Computed values

[r²SCAN] InS [Pnnm, #58], iridium-on-sulfur substitution, 1 of 16 replaced: substitution energy E_sub = 3.52 eV
[rMS-RPBEl] Bi₂Sb₂Se₃Te₃ [C2/m, #12], neutral fluorine interstitial defect, supercell size: 30 atoms, reference: pure elements (remark: doubtful: it includes the strain energy of another functional's geometry): defect formation energy = -1.38 eV
[PBEsol+DMFT] V₅Sb₄ [I4/m, #87], tungsten-on-vanadium substitution (12-fold site), 1 of 15 replaced: maximum PM-phase persistent d-shell moment = 0.407 μ_B, maximum instantaneous local moment of a d shell = 2.000 μ_B
[HSE] HfTa3C4 [I4/mmm], neutral C vacancy (next to 1 Hf and 5 Ta), 32-atom cell, from the pure elements (remark: doubtful: it includes the strain energy of another functional's geometry): defect formation energy = 0.91 eV
[GGA-PBEsol] Y₆ZrO₁₂ [R-3, #148], neutral vacant oxygen site (next to 3 Y and 1 Zr), 38 atoms per supercell: mean density of states in a window of roughly ±0.4 eV centred on EF = 0.626 states/eV per atom
[PET-OMat-S (machine-learned potential)] NiCuAl [Cmcm], (001) surface, 9.5 Å film: surface energy σ = 1.80 J/m2
[rev-vdW-DF2] Nb₃Mn₅Co₃Al [P3m1, #156], neutral aluminum-on-niobium antisite (next to 3 Al, 6 Co, 6 Mn and 1 Nb), 36 atoms per supercell: mean density of states in a window of roughly ±0.4 eV centred on EF = 1.217 states/eV per atom, DOS spin polarization near EF = -1.55 %, largest atomic spin magnetic moment = 0.610 μ_B
[r2SCAN+SOC] hexagonal Ti₃Sn, niobium-on-tin substitution, 1 of 6 replaced: mean density of states in a window of roughly ±0.4 eV centred on EF = 1.109 states/eV per atom
[GGA-PBEsol] MgCd₂HgTe₄ [I-42m, #121], neutral cadmium self-interstitial, 40 atoms per supercell: theoretical max. energy gap near EF = 0.556 eV, theoretical occupied-unoccupied gap = 0.277 eV
[r2SCAN+rVV10] orthorhombic perovskite CdSnO₃, bismuth-on-cadmium substitution, 1 of 8 replaced: theoretical max. energy gap near EF = 1.550 eV, theoretical occupied-unoccupied gap = 0.000 eV; vs measured: undoped CdSnO3 (Pnma): band gap 3.0 eV (powder)
[SOGGA] Cu₂Au₆In [Immm, #71]: ΔHf = -0.06 eV per atom
[GGA-PBEsol] Nb₃SiN [Cmcm, #63]: theoretical band gap = 0.00 eV
[HSE] HgAs2 [P-3m1], (11-20) surface, 11.1 Å film (remark: doubtful: it includes the strain energy of another functional's geometry): surface energy σ = 0.09 J/m2
[GGA-PBEsol] Y₂Ag₂Ga₃ [C2/m, #12]: ΔHf = -0.50 eV per atom
[PET-OMat-S (machine-learned potential)] RuRhNi2Cu8 [I4/mmm]: K0 = 170 GPa
[SevenNet-l3i5 (machine-learned potential)] ZnSe [C222, #21]: mean atomic volume = 21.5 Å³/atom; vs measured: ZnSe (F-43m): volume 22.76 Å³/atom (diffraction)
[r²SCAN] IrIn₆ [P4/mmm, #123]: a = 4.585 Å, cell length c = 8.025 Å
[r2SCAN+SOC] V₃P [Pm-3n, #223]: mean density of states in a window of roughly ±0.4 eV centred on EF = 0.733 states/eV per atom
[revTPSS] Sc₂InAlN₄ [Cmmm, #65], hafnium-on-scandium substitution, 1 of 8 replaced (remark: doubtful: it includes the strain energy of another functional's geometry): substitution energy E_sub = 0.32 eV
[HSE] Ba₂MnB₂O₆ [C2/m, #12], (010) surface, 8.0 Å thick (remark: not the ground state): ionisation energy = 5.32 eV
[vdW-DF2] PbRu₂ZrO₆ [R3, #146], gallium-on-lead substitution, 1 of 4 replaced: mean density of states in a window of roughly ±0.4 eV centred on EF = 0.538 states/eV per atom, DOS spin polarization near EF = -38.10 %, total spin moment ms of the cell = 6.922 μ_B, largest atomic spin magnetic moment = 0.911 μ_B
[r²SCAN] Mg₅In₆Ga [Immm, #71], (001) surface, 13.5 Å thick: theoretical band gap = 0.00 eV
[PET-OMAD-S (machine-learned potential)] CdCN₂ [R-3m, #166], (11-20) surface, 12.3 Å thick: surface energy σ = 0.46 J/m2
[HSEsol] TaIrZn2 [I-4m2], (100) surface, 4.2 Å film (remark: doubtful: it includes the strain energy of another functional's geometry): surface energy σ = 2.05 J/m2